Calculated properties

Formula & Symmetry & System & Method & Remark & Volume per atom [Å³/atom] & expt. \\
\hline
Zr6Ge2Al & P-62m & - & DFT-r2SCAN & - & 20.7 & - \\
MgTl2SiTe4 & I-42m & +3% uniaxial strain along [100] & DFT-HSE06 & - & 32.8 & - \\
AgHS & Aem2 & +0.75% biaxial strain in the (100) plane & HSE06+D3 & - & 19.2 & - \\
Sc6TaSbO2 & Fm-3m & - & DFT-PBEsol & - & 16.9 & - \\
Ni2CuSn & P4/mmm & - & DFT (LDA) & - & 12.5 & Ni2CuSn (Fm-3m): volume = 13.05 Å³/atom (diffraction) \\
Ti4PtCu & Cmmm & - & r2SCAN+SOC & - & 15.6 & - \\
Ca3PBr3 & Pm-3m & - & DFT-r2SCAN & - & 28.9 & - \\
CdMgPtSb & F-43m & - & DFT-r2SCAN & - & 19.8 & - \\
ordered Si1.5Ge0.5C & I-4m2 & (100) in-plane biaxial strain of -3% & PET-MAD-S 1.6 (machine-learned potential) & - & 12.6 & - \\
PdAl2 & Fm-3m & - & PET-MAD-S 1.6 (machine-learned potential) & - & 17.3 & - \\
Sn2Si2CGe3 & Amm2 & - & SevenNet-0 (machine-learned potential) & doubtful: it relaxed to a cell whose proportions differ from the given one's by over 8% & 22.2 & - \\
BaSiN2 & I-42d & - & PET-MAD-S 1.6 (machine-learned potential) & - & 14.3 & BaSiN2 (Cmce): volume = 15.09 Å³/atom (150 K, diffraction) \\
Ti3ZnN2 & P6_3/mmc & - & HISS & - & 11.7 & - \\
Pt2CuAl & P4/mmm & - & SevenNet-l3i5 (machine-learned potential) & - & 14.1 & - \\
CaRuSn & P4/nmm & - & BEEF-vdW & - & 24.4 & - \\
L12 TiPd3 & Pm-3m & - & HISS & - & 14.6 & volume = 13.94 Å³/atom (diffraction) \\
ordered Sr3Si0.5Ge0.5O & Imm2 & 1 GPa & DFT-PBEsol & - & 24.5 & - \\
Li2O & Fm-3m & +2.4% uniaxial strain along [110] & PBEsol+D3 & - & 8.0 & unstrained Li2O (Fm-3m): volume = 8.22 Å³/atom (diffraction) \\
CrGe2 & Fmmm & - & DFT (LDA) & - & 13.0 & - \\
B4P2AsSb & P-4m2 & -4.5% uniaxial strain along [001] & GFN1-xTB (tight binding) & - & 13.0 & - \\
Ca2VO3 & Immm & +0.8% strain applied along the [010] axis & DFT-PBEsol & - & 11.9 & - \\
ordered Al0.2Ga0.8P0.8Sb0.2 & R3m & - & DFT-PBEsol & - & 21.7 & - \\
In3Al2GaN6 & C2/m & - & DFT-HSE06 & - & 10.5 & - \\
TiOsGa2 & F-43m & - & SevenNet-l3i5 (machine-learned potential) & - & 14.7 & - \\